First-principles data

HSE predicts that rhombohedral Al₂Sr₃O₆ (R3̄) has a calculated least direct gap of 4.93 eV and a calculated band gap with spin-orbit coupling of 4.91 eV. Experimentally, Al2Sr3O6 (Pa-3) has a band gap of 6.3 eV. r²SCAN predicts that weberite-type TaSm₃O₇ (C222₁) (remark: 4f levels left out) has a calculated least direct gap of 4.30 eV. HSE predicts that Ag2GaBS4 (I-4) has a calculated least direct gap of 2.95 eV and a calculated band gap with spin-orbit coupling of 2.80 eV. HSE predicts that monoclinic GaCuTeS (Cc) has a calculated least direct gap of 1.62 eV and a calculated band gap with spin-orbit coupling of 1.55 eV. HSE predicts that tetragonal HgAg₂GeSe₄ (I4̄2m) has a calculated least direct gap of 0.51 eV and a calculated band gap with spin-orbit coupling of 0.42 eV. HSE predicts that Mg2HgSe3 (Cmc21) has a calculated least direct gap of 2.31 eV and a calculated band gap with spin-orbit coupling of 2.19 eV. HSE predicts that orthorhombic Bi₂SiO₅ (Cmc2₁) has a calculated least direct gap of 4.04 eV. HSE predicts that orthorhombic Ba₅P₂O₂ (Ima2) has a calculated least direct gap of 1.94 eV. HSE predicts that trigonal In₂Cd₃S₆ (P3m1) has a calculated least direct gap of 1.48 eV. HSE gives monoclinic GdBaCl₅ (C2/c) a calculated least direct gap of 5.23 eV and a calculated band gap with spin-orbit coupling of 5.05 eV. HSE gives orthorhombic PbFeO₄B (Pnma) a calculated least direct gap of 3.57 eV and a calculated band gap with spin-orbit coupling of 3.51 eV. r²SCAN predicts that chalcopyrite CuGaTe2 (I-42d) has a calculated least direct gap of 0.72 eV and a calculated band gap with spin-orbit coupling of 0.55 eV. In the lab, CuGaTe2 (I-42d) shows a band gap of 1.18 eV (chalcopyrite). HSE gives Ba3H2As4O14 (C2/c) a calculated least direct gap of 5.65 eV. HSE predicts that rhombohedral ordered Hg₀.₂Cd₀.₈Te (R3m) has a calculated least direct gap of 0.98 eV and a calculated band gap with spin-orbit coupling of 0.68 eV. In experiments on Hg0.2Cd0.8Te (alloy, F-43m), the band gap is 1.05 eV (300 K, optical transmission). HSE gives trigonal ZnBaO₂ (P3₁21) a calculated least direct gap of 3.96 eV and a calculated band gap with spin-orbit coupling of 3.94 eV. HSE predicts that In2Sn2O7 (Fd-3m) has a calculated least direct gap of 2.04 eV, a calculated band gap with spin-orbit coupling of 2.02 eV, a density of 7.23 g/cm³ and an energy above competing phases of 113 meV/atom.